Computed values

r²SCAN+rVV10 run on SnCsTe₂ (C2/m, monoclinic) finished: calculated lowest direct bandgap = 0.90 eV
r2SCAN run on Hg₂Ti₂N (P3̄m1, trigonal) finished: volume per atom = 16 Å3/atom
HSE06 run on CsCuTe (Cmcm) finished: calculated lowest direct bandgap = 2.75 eV
r2SCAN run on Co2GaAl (Fm-3m) finished: formation energy from the elements = -0.4 eV atom⁻¹
r²SCAN+rVV10 run on IrSbS (Pca2₁, orthorhombic) finished: magnetic moment per atom = 0.0 μ_B/atom
r2SCAN run on Al₂In₂PtPd₇ (Pm, monoclinic) finished: bulk modulus K = 161 GPa
r2SCAN run on ThGeO (I4₁/amd, tetragonal), (105) surface (remark: on (105), N next to Th, H to Ge and Th) finished: r2SCAN E_act for NH₃_ads dissociation = 0.77 eV, ETS for NH₃ dissociation in r2SCAN = -0.28 eV
r²SCAN+U run on MoW₂Fe₂O₁₂ (P2₁/c, monoclinic) (remark: the magnetic order is undecided) finished: magnetic moment per atom = 0.0 μ_B/atom
r²SCAN+U run on Sr₈Ti₇O₂₄ (P1̄, triclinic) finished: volume per atom = 12 Å3/atom
r2SCAN run on Cu₂SrSi (P6₃/mmc, hexagonal) finished: shear modulus of elasticity = 36 GPa, E-modulus = 93 GPa
r2SCAN run on AlTcTi₂ (P4/mmm, tetragonal) finished: magnetic moment per atom = 0.0 μ_B/atom
r²SCAN+rVV10 run on Be₄Mg₃Te₇ (P2₁, monoclinic) finished: shear modulus of elasticity = 24 GPa, E-modulus = 62 GPa
r2SCAN run on CoCaSi₂ (Pbcm, orthorhombic) finished: volume per atom = 16 Å3/atom
the study of a defect (r²SCAN+rVV10, against HSE06's band edges, with one trapped carrier's self-interaction removed) run on Tl₄SiCS₆ (P1̄, triclinic), B dopant on a C site (B_C) finished: energy of formation of the defect with the Fermi energy at the gap centre, in the growth limit that favours it = -0.52 eV
r2SCAN run on Tl₄LiF₅ (I4/m, tetragonal) finished: volume per atom = 18 Å3/atom
r²SCAN+rVV10 run on CsAsSeS₅ (Pmn2₁, orthorhombic) finished: Wulff area fraction of the main facet family = 28 %, equilibrium morphology flatness = 1.01
HSE06 run on LuRbO₂ (R3̄m, rhombohedral) finished: calculated energy band gap = 5.0 eV
HSE06 run on CsFrS (Pnma, orthorhombic) finished: calculated energy band gap = 2.8 eV
r²SCAN+rVV10 run on BeLiCsGeP₄ (I4̄, tetragonal) finished: formation energy from the elements = -0.4 eV atom⁻¹
r²SCAN+rVV10 run on HfTe (P3̄m1, trigonal), spin-paired calculation finished: formation energy from the elements = -0.3 eV atom⁻¹
r2SCAN run on CuFe (Cmme, orthorhombic) finished: formation energy from the elements = 0.1 eV atom⁻¹; vs experiment: CuFe (alloy, Fm-3m): formation enthalpy = 25.99 kJ/mol (DSC heat of decomposition into Fe and Cu)
r2SCAN run on Al₄CoNa (Pmma, orthorhombic) finished: volume per atom = 17 Å3/atom
r²SCAN+U run on MgFe2O3 (Cmcm) finished: formation energy from the elements = -1.9 eV atom⁻¹
r2SCAN run on TaAlPbBaO₆ (F4̄3m, cubic) finished: ρ = 8.70 g/cm³, signed distance to the hull of all other phases (positive above) = 37 meV per atom, cohesive energy = 6.19 eV atom⁻¹
r2SCAN run on ordered Cd₀.₅Zn₀.₅F₂ (I4₁/a, tetragonal) finished: ρ = 5.68 g/cm³, signed distance to the hull of all other phases (positive above) = 23 meV per atom, cohesive energy = 3.50 eV atom⁻¹
r2SCAN run on Na4PtO5 (I4/m) finished: volume per atom = 12 Å3/atom
r2SCAN run on thorium diphosphate (ThP₂O₇) (P1, triclinic) finished: volume per atom = 17 Å3/atom
r2SCAN run on Ga2HfSe2S2 (R3m) finished: volume per atom = 25 Å3/atom
HSE06 run on gallium mononitride (GaN) (R3̄, rhombohedral) finished: calculated lowest direct bandgap = 3.08 eV, calculated band gap including spin-orbit coupling = 3.06 eV, ρ = 5.37 g/cm³, signed distance to the hull of all other phases (positive above) = 205 meV per atom; vs experiment: GaN (hexagonal, P63mc): band gap = 3.44 eV (298 K); GaN (wurtzite, P63mc): band gap = 3.42 eV; GaN (zincblende, wurtzite): density = 6.1 g/cm³ (300 K)
a fit to the RPA's screening (on r²SCAN's bands) run on InSe₂ (C2/m, monoclinic) finished: screening parameter = 1.20 Å⁻¹
HSE06 run on In₂MgSe₂S₂ (Imma, orthorhombic) finished: calculated lowest direct bandgap = 1.33 eV
RPBE run on Pt₂IrNi₂ (R3̄m, rhombohedral), compare: mixture finished: RPBE equilibrium volume = 13.99 Å3/atom, RPBE enthalpy of formation ΔHf at 0 K = -0.028 eV atom⁻¹, largest atomic magnetic moment calculated with the RPBE functional = 0.52 Bohr magnetons